First-principles data

compound & space group & case & expt. & method & remark & result \\
\hline
3C-silicon carbide & - & - & volume 10.35 Å³/atom (diffraction) & PBE & - & cell volume per atom 11 Å³ per atom \\
trigonal GaAlN2 & P3m1 & using the InAlN2 cell parameters & - & HSE06 & - & theoretical direct band gap 2.504 eV \\
gallium telluride & - & 2D slab, using the GaSe cell parameters & - & PBE0@PBE & - & electron affinity 3.1 eV \\
CoPdFe & P-3m1 & - & - & r²SCAN & - & magnetization M 1.7 μB/atom \\
hexagonal gallium antimonide & P6_3/mmc & - & GaSb (zincblende, F-43m): density 5610 kg/m³ (298 K) & PBEsol & - & ρ_calc 6.846 g/cm3; mean nearest-neighbour (NN) spacing 2.864 Å; a-axis lattice constant 3.860 Å; c lattice constant 7.197 Å; d_min(Ga–any atom) 2.864 Å \\
thenardite (sodium sulfate) & - & under biaxial strain of -1.5% in the (001) plane & - & PBEsol & doubtful & hole effective mass (harmonic mean over directions) 3.850 m_e \\
tetragonal VWN2 & P4/mmm & - & - & PBE & - & density of electronic states g(E) within roughly 0.2 eV on either side of the Fermi level 0.734 states/eV per atom; ⟨v_F⟩ 4.290 10⁵ m/s; spin polarization around the Fermi energy 17.90 %; maximum atom-resolved spin moment 1.002 Bohr magnetons \\
rhombohedral PbGe2C & R3m & - & - & r²SCAN & doubtful: it includes the strain energy of another functional's geometry & E_f 0.7 eV per atom \\
trigonal Ge3Si & P3m1 & shear strain of +1.8% between the [1-100] and [0001] directions & - & Tersoff (force field) & without LO-TO splitting & top zone-centre optical mode 431 cm^-1 \\
monoclinic NaLiVO2 & Pm & - & - & PBE & doubtful & maximum atom-resolved spin moment 1.783 Bohr magnetons \\
Te2Ta2O9 & Fdd2 & - & - & PBE & - & electron effective mass m* 0.92 m_e \\
LiCo2O4 & Imma & - & - & PBEsol & not the ground state & magnetization M 0.5 μB/atom \\